{"compound": "Sr5Nb4O15", "space_group": "P-3c1", "method": "r2SCAN+rVV10", "lattice parameter a [Å]": 5.656, "lattice parameter c [Å]": 22.822, "observed": "a = 5.655 Å (powder X-ray diffraction)"}